Calculated properties

| Formula | Symmetry | System | Method | Remark | Result | experiment |
|---|---|---|---|---|---|---|
| monoclinic Li2Al2SeTe3 | C2, #5 | - | HSE | - | density 3.906 g/cm³; mean distance to the nearest neighbour 2.532 Å; lattice constant a 12.98 Å; lattice constant b 6.295 Å; lattice constant c 6.198 Å; β of the conventional cell 117.2 ° | - |
| orthorhombic Ta2Nb2AsP3 | Pmm2, #25 | - | r2SCAN+D3(BJ)-ATM+SOC | doubtful: it includes the strain energy of another functional's geometry | formation energy -1.00 eV per atom | - |
| WC-type NbN | P-6m2, #187 | [11-20], [1-100] shear strain component = +3% | GGA-PBEsol | without LO-TO splitting | highest zone-center phonon frequency 546 cm⁻¹ | - |
| In2S3 | C2/m | - | EV93 | - | computed band gap 1.33 eV | In2S3 (β, I41/amd): band gap = 2.1 eV (indirect) |
| tetragonal Rb2CsTcO4 | I-4, #82 | - | r²SCAN | - | mean electron effective mass 1.62 electron masses | - |
| trigonal MgZn2SeTe2 | P3m1, #156 | under uniaxial strain of +3.6% in the [0001] direction | PET-OMAD-S (machine-learned potential) | - | mean lattice thermal conductivity at 300 K 6.264 W/(m K); lattice thermal conductivity across the c axis at 300 K 6.441 W/(m K); lattice thermal conductivity along the c axis at 300 K 5.910 W/(m K); mean lattice thermal conductivity at 300 K with a single isotope of each element 6.470 W/(m K) | - |
| ramsdellite TiO2 | Pnma | +2.4% biaxial strain in the (100) plane | PBEsol+U | - | volume 12.0 Å³ per atom | unstrained TiO2 (Pnma): volume = 11.43 Å³/atom (diffraction) |
| trigonal SrCaZn2Si2 | P-3m1, #164 | - | HSE | - | density of states within about 0.2 eV of the Fermi level 0.137 states/eV per atom | - |
| tetragonal NbCoGa2 | P4/mmm, #123 | - | SCAN+rVV10 | - | density of states within about 0.2 eV of the Fermi level 0.377 states/eV per atom; mean Fermi velocity 5.171 10⁵ m/s; spin polarisation near the Fermi level -5.56 %; largest spin moment on one atom 0.887 μB | - |
| rhombohedral InGa3Al4As8 | R3m, #160 | - | r²SCAN | - | lowest optical phonon at the zone centre (negative if imaginary) 31.49 cm⁻¹; mean lattice thermal conductivity at 300 K 24.02 W/(m K); lattice thermal conductivity across the c axis at 300 K 29.33 W/(m K); mean lattice thermal conductivity at 300 K with a single isotope of each element 24.27 W/(m K) | - |
| orthorhombic AgTaNbMo3 | Cmm2, #35 | - | PET-MAD-S 1.6 (machine-learned potential) | without LO-TO splitting | highest zone-center phonon frequency 203 cm⁻¹ | - |
| tetragonal BaZnAl3 | I4mm, #107 | - | LDA | - | volume 21.4 Å³ per atom | - |